{"compound": "Zn2SnGeN4", "space_group": "Pmn2_1, #31", "method": "r²SCAN+rVV10", "V/N [Å³/atom]": 12.2}
{"compound": "Ta3NbGa2C", "space_group": "Fd-3m, #227", "method": "DFT (r2SCAN)", "V/N [Å³/atom]": 15.0}
{"compound": "Ca3Hf5C5O3", "space_group": "R3m", "method": "DFT (r2SCAN)", "V/N [Å³/atom]": 13.1}
{"compound": "CuF2", "space_group": "Pnnm, #58", "method": "r²SCAN+rVV10", "V/N [Å³/atom]": 11.7, "experiment": "CuF2 (P21/c): volume = 11.45 Å³/atom (diffraction)"}
{"compound": "Th2SiC", "space_group": "P63/mmc", "method": "DFT (r2SCAN)", "V/N [Å³/atom]": 23.3}
{"compound": "Hf2N", "space_group": "I4_1/amd, #141", "method": "DFT (r2SCAN)", "V/N [Å³/atom]": 15.5}
{"compound": "CaScInTeSe6", "space_group": "C2, #5", "method": "DFT (r2SCAN)", "V/N [Å³/atom]": 28.1}
{"compound": "Ni37MnO38", "space_group": "R-3, #148", "method": "r²SCAN+U", "V/N [Å³/atom]": 9.2}
{"compound": "Ba2YMoO6", "space_group": "C2/m, #12", "method": "r²SCAN+U", "V/N [Å³/atom]": 14.9}
{"compound": "Lu3MgAs3Te", "space_group": "P4/nmm, #129", "method": "r²SCAN+rVV10", "V/N [Å³/atom]": 23.4}
{"compound": "CsSc3Te4", "space_group": "P-3m1, #164", "method": "DFT (r2SCAN)", "V/N [Å³/atom]": 31.1}
{"compound": "LuSc22MoSe24S24", "space_group": "P1, #1", "method": "DFT (r2SCAN)", "V/N [Å³/atom]": 21.8}
{"compound": "Si9O2N6", "space_group": "P2_1, #4", "method": "DFT (r2SCAN)", "V/N [Å³/atom]": 13.3}
{"compound": "CsBe4As3", "space_group": "R-3m", "method": "r²SCAN+rVV10", "V/N [Å³/atom]": 18.5}
{"compound": "Sr7Sn(BO3)6", "space_group": "R-3", "method": "hybrid DFT (HSE06)", "V/N [Å³/atom]": 13.2}
{"compound": "La11Se8S8", "space_group": "P-4, #81", "method": "DFT (r2SCAN)", "V/N [Å³/atom]": 26.5}